Calculated properties

Crystal  Space group  System  Functional  Remark  Result  measured
orthorhombic KLaCrO3  No. 44  keeping the KYCrO3 lattice  r2SCAN meta-GGA  -  net magnetization 0.6 μ_B/atom  -
fluorite-type MgF2  -  -  revPBE  -  minimum optical phonon frequency ω_min at the Γ point (imaginary modes negative) 210.9 cm⁻¹  -
NaCaBO3  C2/c  -  SevenNet-l3i5+D3(BJ) (machine-learned potential)  -  Voigt–Reuss–Hill shear modulus 27.92 GPa; E_VRH 73.62 GPa; isotropic Poisson ratio (VRH) 0.319; longitudinal wave speed cL in a polycrystal 6.153 km s⁻¹; shear sound speed (polycrystalline) 3.175 km s⁻¹; Debye characteristic temperature from elastic data 460.0 K  -
monoclinic NbWTi2O8  No. 8  -0.5% (001) biaxial strain  r2SCAN meta-GGA  -  density of electronic states g(E) within roughly 0.4 eV on either side of the Fermi level 0.145 states/eV per atom; E_strained − E_unstrained 0.960 meV/atom; mean in-plane normal stress in the tension-positive convention -2.290 GPa  -
InS  -  two-dimensional crystal, +1.5% in-plane uniaxial strain perpendicular to the shortest lattice vector, other dimensions fixed  HSE06@PBE  -  computed minimum direct energy gap 2.755 eV  -
orthorhombic ordered Al1.5Ga0.5NAs  No. 42  -  vdW-DF-C09  -  density of electronic states g(E) within roughly 0.2 eV on either side of the Fermi level 0.157 states/eV per atom  -
Y2Pd2Pb  P4/mbm  +1% uniaxial strain along [001]  PET-OMat-S (machine-learned potential)  -  mean atomic volume 23 Å3/atom  unstrained Y2Pd2Pb (P4/mbm): volume = 21.95 Å³/atom (diffraction)
trigonal WSeS  No. 164  -  PBE+D3(BJ)  -  directionally averaged hole effective mass (harmonic mean) 0.716 m0  -
trigonal GaAl2Sb3  No. 156  +0.8% (10-10) biaxial strain  r²SCAN+D3(BJ)-ATM+SOC  -  computed bandgap 0.7 eV  -
Fe5Co4Pd  P4/mmm  -  SevenNet-0 (machine-learned potential)  doubtful: it relaxed to a cell whose proportions differ from the given one's by over 8%  minimum optical phonon frequency ω_min at the Γ point (imaginary modes negative) 50.54 cm⁻¹  -
rhombohedral MoSiC2  No. 160  -  GGA-PBEsol  -  density of electronic states g(E) within roughly 0.2 eV on either side of the Fermi level 0.400 states/eV per atom; average Fermi velocity 3.077 10⁵ m/s  -
β1-Cu3Al  Fm-3m  -  MS2  -  mean atomic volume 12 Å3/atom  -
trigonal ordered Sn0.125Si0.875C  No. 156  uniaxial [0001] strain of -3%  GGA-PBEsol  -  mean atomic volume 11 Å3/atom  -
orthorhombic GeF2  No. 19  uniaxial [001] strain of +4.5%  rev-vdW-DF2  -  maximum first-shell F–neighbour separation r_max 1.920 angstrom; mean strain normal to the load axis -0.851 %  -
trigonal HfSi3C4  No. 156  P = 1.5 GPa  GGA-PBEsol  -  electron effective mass 0.42 m0  -
orthorhombic IrPdSi2  No. 31  -1.5% (001) biaxial strain  r2SCAN meta-GGA  -  a-axis lattice constant 3.457 angstrom; unit-cell edge length b 5.366 angstrom; c-axis lattice parameter 6.149 angstrom; density 10.33 g/cm³; nearest-neighbor distance averaged over all atoms 2.392 angstrom; minimum first-shell coordination distance d_min of Ir 2.406 angstrom  -
CdZnS2  P3m1  +2% uniaxial strain along [0001], other dimensions held  PET-OMAD-S (machine-learned potential)  -  E_strained − E_unstrained 3.281 meV/atom; longitudinal stress in uniaxial tension (+) or compression (−) 2.405 GPa  -
cristobalite-type BPO4  No. 82  -  PET-OMAD-S (machine-learned potential)  -  mean atomic volume 11 Å3/atom  volume = 10.38 Å³/atom (diffraction)
monoclinic Be3ZnO3Se  No. 6  -  GGA-PBE  doubtful  directionally averaged hole effective mass (harmonic mean) 0.432 m0  -
ZnSiTe3  -  two-dimensional crystal  DFT-LDA  without LO-TO splitting  ω_max(Γ) 347 cm⁻¹  -
Zr2MoRu3Si3  Amm2  +2% uniaxial strain along [100]  r2SCAN meta-GGA  -  mean atomic volume 15 Å3/atom  -
ScInAlN3  P3m1  -  PET-OMAD-S (machine-learned potential)  without LO-TO splitting  ω_max(Γ) 664 cm⁻¹  -
SmV10Mo2  Immm  -  GGA-PBE  -  mean atomic volume 15 Å3/atom  -
rhombohedral CaNi4O8  No. 166  -  PET-OMat-S (machine-learned potential)  -  mean atomic volume 12 Å3/atom  -
Ag3Cu3Sn2  P-6m2  -  WC  -  density of electronic states g(E) within roughly 0.2 eV on either side of the Fermi level 0.268 states/eV per atom  -
LuTe3  -  sheet  r2SCAN meta-GGA  -  nearest-neighbor distance averaged over all atoms 2.852 angstrom; vertical distance between the top and bottom atoms 7.371 angstrom; a-axis lattice constant 3.860 angstrom; unit-cell edge length b 6.144 angstrom; average distance from the Lu site to its 8 nearest neighbors 3.119 angstrom  -
trigonal ordered CdS0.5Se0.25Te0.25  No. 156  -  GGA-PBE  -  density 5.084 g/cm³; nearest-neighbor distance averaged over all atoms 2.622 angstrom; a-axis lattice constant 4.357 angstrom; c-axis lattice parameter 14.31 angstrom; average distance from the Cd site to its 4 nearest neighbors 2.677 angstrom  -
monoclinic SiPS3  No. 7  -  vdW-DF2  -  electron effective mass 0.74 m0  -
Mn2Cd2N  Cmmm  -  PET-OMat-S (machine-learned potential)  doubtful  heat of formation 0.1 eV per atom  -
trigonal Si4Ge2CSn  No. 156  P3m1-ordered, unlike-pair fraction 23%  GFN1-xTB (tight binding)  -  mean atomic volume 20 Å3/atom  -
monoclinic Ta3VO10  No. 6  uniaxial [100] strain of +1%  PET-OMat-S (machine-learned potential)  -  mean atomic volume 14 Å3/atom  -
SiC  P63/mmc  -  GGA-PBEsol  -  density 3.984 g/cm³; nearest-neighbor distance averaged over all atoms 2.029 angstrom; a-axis lattice constant 2.854 angstrom; c-axis lattice parameter 4.737 angstrom; shortest interatomic distance involving Si 2.029 angstrom  SiC (4-layer polytype, P63mc): density = 3.2 g/cm³ (ceramic, sintered, mixed 4H/6H, powder with 1.69 wt% O)